DFT results

Task: estimate the r2SCAN+rVV10 result for Bi4Se5S (P21/m).
Answer: volume 28 Å³/atom

Task: estimate the HSE result for CaLa₂ZnTi₂O₉ (P2₁/c, #14).
Answer: volume 12 Å³/atom

Task: estimate the HSE result for Cs₈TlPb₆BiO₁₂ (R3, #146).
Answer: volume 28 Å³/atom

Q: What does r2SCAN+rVV10 give for CsGa₂Al₂Sb₃Te₂ (P4̄m2, #115)?
A: The volume is 32 Å³/atom.

Task: estimate the r²SCAN result for Y₃InN₄ (Pm3̄m, #221).
Answer: volume 14 Å³/atom

Q: What does r2SCAN+rVV10 give for BaIn₂O₄ (P2₁/c, #14)?
A: The volume is 15 Å³/atom.
In experiments on BaIn2O4 (P21/c), the volume is 14.68 Å³/atom (diffraction).

Task: estimate the r²SCAN result for LuZrHgIn5 (P4/mmm).
Answer: volume 23 Å³/atom

Task: estimate the r²SCAN result for ScBO₃ (C2/c, #15).
Answer: volume 9 Å³/atom
In experiments on ScBO3 (R-3c), the volume is 9.93 Å³/atom (diffraction).

Q: What does r2SCAN+rVV10 give for Ag₂Au₂Sn (R3̄m, #166)?
A: The volume is 19 Å³/atom.

Task: estimate the r²SCAN result for ScGa (Cmcm, #63).
Answer: volume 20 Å³/atom
In the lab, it shows a volume of 19.98 Å³/atom (diffraction).

Q: What does HSE give for Ba4Mg2B3C9O15N9 (R3)?
A: The volume is 12 Å³/atom.

Task: estimate the r²SCAN result for ZnIn₂SnP₄ (P4̄2m, #111).
Answer: volume 24 Å³/atom

Task: estimate the r2SCAN+rVV10 result for LiHgTaS4 (I-4).
Answer: volume 24 Å³/atom

Q: What does r²SCAN give for LiAlGeSi6As2 (P3m1)?
A: The volume is 21 Å³/atom.

Task: estimate the r2SCAN+rVV10 result for rock-salt YTe (Fm-3m).
Answer: volume 29 Å³/atom
When YTe (Fm-3m) is measured, the volume is 28.30 Å³/atom (diffraction).

Q: What does r²SCAN give for LiMgAsS4 (I-4)?
A: The volume is 24 Å³/atom.

Task: estimate the r2SCAN+rVV10 result for InGaSe₃ (Cm, #8).
Answer: volume 27 Å³/atom

Task: estimate the r²SCAN result for TiNb₂SbTe₆ (Fmm2, #42).
Answer: volume 24 Å³/atom

Task: estimate the r²SCAN result for LaGa₆ (P4/mmm, #123).
Answer: volume 20 Å³/atom

Task: estimate the HSEsol result for wurtzite LiF.
Answer: volume 10 Å³/atom
In experiments on LiF (Fm-3m), the volume is 8.17 Å³/atom (diffraction).

Q: What does r2SCAN+rVV10 give for LiAsSe₂ (P2₁/c, #14)?
A: The volume is 22 Å³/atom.
In experiments on LiAsSe2 (Cc), the volume is 21.74 Å³/atom (100 K, diffraction).

Task: estimate the r2SCAN+rVV10 result for InGaAs₂ (Pna2₁, #33).
Answer: volume 25 Å³/atom

Task: estimate the r²SCAN result for In₂GaAlSiTe₄ (P1, #1).
Answer: volume 32 Å³/atom

Q: What does r2SCAN+rVV10 give for zinc-blende InAs (F-43m)?
A: The volume is 28 Å³/atom.
When it is measured, the volume is 27.79 Å³/atom (diffraction).

Task: estimate the HSE result for Cs₄HgZnP₂ (R3̄m, #166).
Answer: volume 40 Å³/atom

Q: What does r2SCAN+rVV10 give for Mg3VS4 (I4/mmm)?
A: The volume is 17 Å³/atom.

Task: estimate the r²SCAN result for Nb₃ON₃ (I4̄3m, #217).
Answer: volume 12 Å³/atom

Task: estimate the r2SCANh result for NaNbO₂ (P6₃/mmc, #194).
Answer: volume 11 Å³/atom
Measurements on it find a volume of 11.01 Å³/atom (diffraction).

Q: What does r²SCAN give for Zr₃Nb₂ (R3̄m, #166)?
A: The volume is 21 Å³/atom.

Q: What does r²SCAN give for TaS (R3̄m, #166)?
A: The volume is 20 Å³/atom.

Q: What does r2SCAN+rVV10 give for In7As5S3 (P3m1)?
A: The volume is 27 Å³/atom.

Q: What does HSE give for CaAl2TiN4 (R-3m)?
A: The volume is 11 Å³/atom.